Calculated properties

When Al₄LaRhSi₂Y (space group P4/nmm) is calculated with DFT-r2SCAN, the density ρ is 4.67 g/cm^3, the energy relative to the most stable decomposition products is 21 meV per atom, the E_coh is 4.90 eV/atom and the electronic DOS g(EF) is 0.28 per eV per atom. We ran DFT-r2SCAN on O₄ThV(010) (space group Cmc2₁) and found that its surface formation energy is 0.71 J m⁻². When CuFeO₅Sc₂ (space group Pmma) is calculated with r2SCAN+U, the density ρ is 4.46 g/cm^3 and the energy relative to the most stable decomposition products is 146 meV per atom. We ran r2SCAN+DMFT at 600 K with a fixed double counting on Ba₂MoNbO₆ (space group Pm3̄m) (double counting: fixed, bands: r2scan, kelvin: 600) and found that its proportion of states on the magnetic ions at the poorer edge of the DMFT band gap, defined as 0 if the gap is absent or set by a broad band is 0.00 %. When Hg2AsBr (space group I-42d) is calculated with r2SCAN+rVV10, the density ρ is 7.29 g/cm^3, the energy relative to the most stable decomposition products is 109 meV per atom and the E_coh is 1.67 eV/atom. When the (016) surface of Y2CrNiSi4 (space group Pmmn) is calculated with DFT-r2SCAN, the work function is 4.11 eV. We ran optB86b-vdW on rhombohedral GeSe (space group R3m) and found that its density ρ is 5.47 g/cm^3 and its energy relative to the most stable decomposition products is -92 meV per atom. Experiment gives GeSe (orthorhombic, Pnma) a density of 5.6 g/cm³ (298 K). When SrRuO3 (space group P63/mmc) is calculated with DFT-r2SCAN, the calculated bandgap energy is 0.00 eV. Measurements on SrRuO3 (Pnma) find a band gap of 0 eV (a metal, no gap). When BaBiSbSe₂ (space group P3m1) is calculated with DFT-r2SCAN, the density ρ is 6.27 g/cm^3, the energy relative to the most stable decomposition products is 65 meV per atom, the E_coh is 3.44 eV/atom and the electronic DOS g(EF) is 0.08 per eV per atom. When Mg₃Se₅Ti (space group P3̄m1) is calculated with r2SCAN+rVV10 (remark: the magnetic order is undecided), the magnetic moment is 0.03 Bohr magnetons per atom. When BiIn₅Se (space group P3) is calculated with r2SCAN+rVV10, the magnetic moment is 0.00 Bohr magnetons per atom. When BaMnO₅Ta (space group P1̄) is calculated with r2SCAN+U, the volume per atom is 13.7 A^3/atom. We ran DFT-r2SCAN on LuV2Zn4 (space group I4/mmm) and found that its maximum local magnetic moment is 1.49 μB, its saturation magnetization is 0.00 T, its abs(P(EF)) is 0.00 % and its energy by which FM order is favored over the best competing order is -130.3 meV per magnetic atom. When ZrTa3Mn4 (space group Im-3m) is calculated with DFT-r2SCAN, the bulk elastic modulus is 228 GPa. We ran r2SCAN+U on NiScRhO5 (space group P3c1) and found that its magnetic moment is 0.00 Bohr magnetons per atom. We ran r2SCAN+U+rVV10 on O₇V₂W (space group P1̄) and found that its magnetic moment is 0.00 Bohr magnetons per atom. We ran DFT-r2SCAN on BaLaNbO₆Ti (space group P4̄3m) and found that its magnetic moment is 0.00 Bohr magnetons per atom. We ran DFT-r2SCAN on BiNa₃O₄ (space group P2/c) and found that its density ρ is 5.51 g/cm^3, its energy relative to the most stable decomposition products is -73 meV per atom and its E_coh is 3.63 eV/atom. When HfCuAsSe (space group P3m1) is calculated with DFT-HSE06, the calculated bandgap energy is 0.45 eV. When La₁₁O₃₆V₁₂ (space group P1) is calculated with r2SCAN+U, the volume per atom is 12.1 A^3/atom. When B₂Ba₂F₁₄Si(112̄0) (space group R3) is calculated with DFT-r2SCAN, the surface formation energy is 0.28 J m⁻². When CrCuS₂ (space group R3m) is calculated with DFT-HSE06, the calculated Eg (direct) is 2.21 eV. Experiment gives CrCuS2 (R3m) a smallest direct gap of 1.21 eV (nanostructure, UV-vis-NIR absorption). When Ru₇Sb₃Ti₅ (space group R3m) is calculated with DFT-r2SCAN, the density ρ is 9.19 g/cm^3, the E_coh is 5.59 eV/atom and the electronic DOS g(EF) is 0.605 per eV per atom. We ran r2SCAN+rVV10 on F₈TaY (space group C2/c) and found that its density ρ is 4.70 g/cm^3, its energy relative to the most stable decomposition products is 39 meV per atom and its E_coh is 5.85 eV/atom.